First-principles data

trigonal Sr<sub>2</sub>H<sub>3</sub>Br (#164) was studied in DFT-r2SCAN, where its electronic permittivity equals 3.89, its lowest optical vibration at Γ equals 87 cm⁻¹, its highest vibration at Γ, with the longitudinal shift equals 1088 cm⁻¹ and its mean frequency of the polar vibrations equals 158 cm⁻¹.
Within DFT-HSE06, MoO3-II (P21/m) is found to have a calculated least direct gap of 4.29 eV. Experimentally, MoO3 (orthorhombic alpha-MoO3, Pnma) has a smallest direct gap of 3.2 eV (nanostructure, diffuse reflectance spectroscopy).
Within DFT-r2SCAN, K5CdP2 (P-3m1) is found to have a net magnetic moment of 0.00 μB/atom.
trigonal NbNaSeS (#156) was studied in DFT-r2SCAN, where its density equals 4.90 g/cm³, its energy above competing phases equals 31 meV/atom and its cohesive energy equals 4.53 eV/atom.
monoclinic Cr<sub>2</sub>NiS<sub>4</sub> (#12) was studied in r2SCANh, where its band gap by r2SCANh equals 1.35 eV and its excess of the least direct gap over the band gap by r2SCANh equals 0.15 eV.
wurtzite-derived Mg2SbN3 (Cmc21) was studied in r2SCAN+rVV10, where its volume equals 13.4 Å³/atom.
Within isotropic Eliashberg theory in PBEsol, hexagonal PdSrP (#194) is found to have a superconducting temperature by isotropic Eliashberg theory of 1.0 K.
Within DFT-r2SCAN, rhombohedral ScAgS<sub>2</sub> (#166) (remark: without LO-TO splitting) is found to have a highest zone-center phonon frequency of 304 cm-1.
Within r2SCAN with independent particles and HSE06's gap, at 589 nm, orthorhombic potassium tritelluride (#71) (gap: HSE06, wavelength: 589, thickness: 500) is found to have a birefringence at 589 nm of 7.915.
Within DFT-HSE06, SbF3 (P63) is found to have a calculated band gap of 5.74 eV. When SbF3 (Ama2) is measured, the optical gap is 4.3 eV (UV-vis-NIR absorption edge).
Within DFT-PBE, orthorhombic CuPdLi (#65) is found to have a formation energy of -0.28 eV/atom.
Within DFT-r2SCAN, cubic Na<sub>3</sub>H<sub>2</sub> (#221) is found to have a net magnetic moment of 0.20 μB/atom.
Within r2SCAN+rVV10, cubic InLi<sub>2</sub>Sb (#225) is found to have a net magnetic moment of 0.00 μB/atom.
Within r2SCAN, averaged at 300 K, CaLu2H4O2 (Imm2) is found to have a mean hole mass of 0.75 mₑ.
Within the Bethe-Salpeter equation (on r2SCAN's bands), cubic PaBiRb<sub>2</sub>O<sub>6</sub> (#225) is found to have a binding energy of the lowest singlet exciton by the Bethe-Salpeter equation of 0.403 eV and a height of the lowest singlet exciton above the lowest triplet of 147.4 meV.
tetragonal scandium tantalate (#109) was studied in DFT-PBEsol, where its formation energy equals -3.24 eV/atom.
Within DFT-r2SCAN, rhombohedral In<sub>3</sub>CuTl<sub>2</sub>S<sub>6</sub> (#160) is found to have an electronic permittivity of 9.72, a lowest optical vibration of 18 cm⁻¹, a highest vibration at Γ, with the longitudinal shift of 364 cm⁻¹, a largest principal refractive index of 3.25 and a mean Born charge of In of 3.89 e.
rhombohedral BaGe<sub>3</sub>Te<sub>4</sub> (#166) was studied in r2SCAN+rVV10, where its net magnetic moment equals 0.00 μB/atom.
Hf2InC MAX phase (P63/mmc) was studied in DFT-r2SCAN, where its density equals 11.42 g/cm³, its cohesive energy equals 6.50 eV/atom and its states at Fermi level equals 0.23 per eV per atom. In experiments on it, the density is 11.57 g/cm³ (theoretical density from lattice parameters).
rhombohedral AlSiSe<sub>3</sub> (#148) was studied in r2SCAN+rVV10, where its mean electron effective mass equals 0.20 m_e.
Within DFT-r2SCAN, YTaB4 (P6/mmm) is found to have a share of sunlight that a flat surface absorbs of 45 %, a plasmonic quality −ε1/ε2 at 633 nm of 0.00, a reflectance at 633 nm of 54 % and a transmittance of daylight through a film 10 nm thick of 23 %.
hexagonal ScCsO<sub>2</sub> (#194) was studied in DFT-HSE06, where its calculated least direct gap equals 4.39 eV.
marcasite-type RuP2 (Pnnm) was studied in DFT-PBEsol, where its rise of pressure for each kelvin at fixed volume and 300 K by PBEsol equals 2.94 MPa/K.
hexagonal K<sub>3</sub>NiC<sub>3</sub>N<sub>3</sub> (#176) was studied in DFT-r2SCAN, where its net magnetic moment equals 0.00 μB/atom.